Calculated properties

Crystal & Space group & Case & Method & Remark & Result & experimental value \\
\hline
ThSbTe & No. 129 & (100)-oriented surface, thickness t = 10.9 Å & r²SCAN+SOC & - & density of states within about 0.2 eV of the Fermi level 0.420 states/eV per atom & - \\
Mo2S3Se & Pm & - & LDA & - & calculated widest gap near the Fermi level 0.800 eV; calculated gap between filled and empty levels 0.800 eV & Mo2S3Se (alloy, P63/mmc): optical gap = 1.79 eV (1 layer, photoluminescence) \\
Mg2GeSiN4 & Pc & - & optB88-vdW & - & volume 12 Å³/atom & - \\
GdY2N3 & P-3m1 & - & PBEsol & - & lattice constant a 3.449 Å; lattice constant c 8.452 Å; density 7.190 g/cm³; mean distance to the nearest neighbour 2.436 Å; shortest distance between two atoms 2.432 Å & - \\
TiSiGe & C2/m & - & LDA & - & calculated band gap 0.0 eV & - \\
TiSnSe4 & No. 12 & - & LDA & without LO-TO splitting & highest zone-center phonon frequency 278 cm-1 & - \\
ZrN & No. 139 & at a (001) biaxial strain of +3% & PBE & - & density of states within about 0.4 eV of the Fermi level 0.346 states/eV per atom & - \\
Sc2TiSiO7 & Cm & - & SevenNet-l3i5 (machine-learned potential) & - & formation energy -3.2 eV/atom & - \\
WMoS4 & No. 187 & neutral vacancy on the sulfur sublattice (V_S) (next to 3 W), calculated in a cell of 24 atoms & HSE06 & - & calculated widest gap near the Fermi level 0.995 eV; calculated gap between filled and empty levels 0.995 eV & undoped WMoS4 (alloy, P63/mmc): band gap = 1.4 eV (photoluminescence at ambient conditions) \\
Ga5As2Sb3 & No. 44 & (100)-oriented surface, thickness t = 4.2 Å & HSEsol & - & calculated smallest direct gap 1.899 eV & - \\
WMoSe4 & No. 51 & free-standing 2D crystal, thickness of 2 layers & LDA & - & mean electron effective mass 0.62 m_e & - \\
WMo & No. 65 & (010)-oriented surface, thickness t = 4.5 Å & PBE & - & work function 4.5 eV & - \\
BiSb3Se6 & - & titanium incorporated on the antimony sublattice (Ti_Sb) (site 1 of 3) in a sheet, 1/6 substitution & LDA & doubtful: the moment doesn't fit the electron count, so bands are partly filled on this k-mesh & net spin moment of the cell 0.778 μB; largest spin moment on one atom 0.700 μB & - \\
SbAlSe3 & No. 156 & - & PBE+D3(BJ) & doubtful & mean electronic relative permittivity 11.35; long-wavelength refractive index (mean over directions) 3.370 & - \\
CsRbK2Nb4O12 & I4/mmm & - & PBEsol & - & formation energy -2.5 eV/atom & - \\
YSc5N6 & C2/m & (100) surface, 9.7 Å film & PET-OMAD-S (machine-learned potential) & - & surface energy 2.8 J/m2 & - \\
AuIn & No. 123 & (110)-oriented surface, thickness t = 7.8 Å & WC & - & calculated band gap 0.0 eV & bulk AuIn (phase not stated): band gap = 0 eV (a metal, no gap) \\
Sb4SSeTe4 & C2/m & sheet, 2 layers & HSE06 & - & ionization energy 4.9 eV & - \\
SnO2 & No. 152 & (0001)-oriented surface, thickness t = 12.5 Å & PBEsol+D3(BJ) & - & electron affinity 5.8 eV & SnO2 (P42/mnm): electron affinity = 4.5 eV \\
Mo2S3Te & P3m1 & neutral Li interstitial, 36-atom cell & rev-vdW-DF2 & - & largest shift of a host atom 1.459 Å & - \\
2H-WTe2 & No. 194 & free-standing 2D crystal, thickness of 3 layers & rVV10 & - & electron affinity 3.8 eV & - \\
Cu3AgO2 & No. 166 & - & optB88-vdW & - & hole mass (harmonic mean over directions) 0.614 m_e; highest zone-centre vibration of the computed cell 607.6 cm⁻¹ & - \\
MgSnSb2 & No. 160 & indium incorporated on the tin sublattice (In_Sn), 1/7 substitution & r2SCAN & - & lattice constant a 4.610 Å; lattice constant c 22.67 Å; mean distance from the doped site to its 4 nearest neighbours 2.889 Å; change in volume per atom -0.117 % & - \\
Zn4Ge2SnSiN8 & No. 1 & - & PBEsol & - & mean electron effective mass 0.18 m_e & - \\
Al6As5P & Cm & - & PBE & doubtful & mean electron effective mass 0.32 m_e & - \\
HfTiNb2Ge8 & No. 21 & - & PBEsol & - & formation energy -0.5 eV/atom & - \\
MnMoO4 & No. 13 & (001)-oriented surface, thickness t = 9.5 Å & LDA & not the ground state & calculated band gap 0.0 eV & - \\
MnP-type PtSi & - & neutral boron at an interstitial site (B_i), Si-rich limit, 32-atom supercell & LDA & doubtful: it includes the strain energy of another functional's geometry & formation energy 3.8 eV & - \\
Ti3Cu2Al & No. 59 & (010)-oriented surface, thickness t = 16.7 Å & LDA & - & work function 4.0 eV & - \\
TiBiFeRuO6 & R3 & - & revPBE & - & calculated band gap 0.0 eV & - \\
Hf5Zr3C2N6 & No. 6 & - & LDA & doubtful: it includes the strain energy of another functional's geometry & formation energy -2.1 eV/atom & - \\
MgCu2ZrC2 & No. 123 & - & PBE & - & bulk modulus 138 GPa & - \\